crystal & space group & case & measured & functional & remark & result \\
\hline
WTa2 & Fmmm, No. 69 & - & - & GGA-PBEsol & without LO-TO splitting & highest optical phonon frequency at Γ 168 cm^-1 \\
K2Na2OCl2 & I4/mmm, No. 139 & - & - & GGA-PBE & - & computed direct band gap 1.105 eV \\
Zn2TeSe & P-4m2, No. 115 & +1% biaxial strain in the (100) plane & unstrained ZnSe0.5Te0.5 (alloy, F-43m): band gap 2.12 eV & HSE06@PBE & - & computed direct band gap 1.576 eV \\
Ru3Cu3Al2 & R-3m, No. 166 & - & - & GGA-PBEsol & - & V/N 13 A^3/atom \\
KGd2CuS4 & Cmcm & - & - & PBE+U & - & formation energy from the elements -1.9 eV atom⁻¹ \\
CdCl2-type CoCl2 & - & - & optical gap 3.35 eV (single crystal, charge-transfer absorption edge) & rev-vdW-DF2 & doubtful: the gap is so narrow that the bands may be crossed or inverted & computed Eg 0.1 eV \\
B4SbP3 & P-43m & - & - & HSE06 & doubtful: the step to a band edge, which was taken from another method's bands, may not hold here & computed Eg 1.6 eV \\
W3MoS4Se4 & P3m1, No. 156 & +2.4% uniaxial strain along [1-100], other dimensions held & - & GFN1-xTB (tight binding) & doubtful & conduction-band effective mass 1.04 m_e \\
Sn4C3Ge & P3m1 & +1.5% biaxial strain in the (11-20) plane & - & PW91 & - & computed Eg 0.0 eV \\
PdNiAu2Sn4 & P-3m1 & +2.4% biaxial strain in the (0001) plane, other dimensions held & - & GGA-PBEsol & - & density of states within about 0.2 eV of the Fermi energy 0.466 states/eV per atom; strain energy 14.93 meV atom⁻¹; half-trace of the in-plane stress tensor (compression negative) 4.842 GPa \\
Nb4Fe5Co3 & P63/mmc, No. 194 & - & - & GGA-PBE & - & maximum site-projected spin moment 1.460 Bohr magnetons \\
Al2PAs & R-3m, No. 166 & - & - & MACE-MPA-0 (machine-learned potential) & - & elastic constant C44 49.10 GPa; Hill-averaged Poisson ratio 0.300; longitudinal sound velocity vl (polycrystalline) 6.258 km s⁻¹; transverse elastic wave velocity in the polycrystal 3.347 km s⁻¹; elastic-constant Debye temperature TD 431.1 K \\
Pb2SbVO6 & Amm2, No. 38 & on the lattice of Pb2SbTaO6 & - & GGA-PBEsol & - & average nearest-neighbor distance ⟨dNN⟩ 1.990 Å; mean distance d_avg of the 4 nearest atoms from the V site 1.763 Å \\
TiO & P-6m2, No. 187 & - & - & GGA-PBE & - & energy per atom referenced to the C2/m structure 49.65 meV atom⁻¹ \\
PbNb2O6 & R3, No. 146 & -1% biaxial strain in the (0001) plane & - & GGA-PBE & - & computed direct band gap 2.861 eV \\
Hf2SSe3 & P3m1 & -2% biaxial strain in the (0001) plane & - & PBE+D3(BJ) & - & lattice parameter along the a axis 3.612 Å; unit cell dimension c 12.10 Å; ρ_calc 7.604 g/cm³; average nearest-neighbor distance ⟨dNN⟩ 2.608 Å; minimum first-shell coordination distance d_min of S 2.526 Å; maximum first-shell bond length around sulfur 2.526 Å \\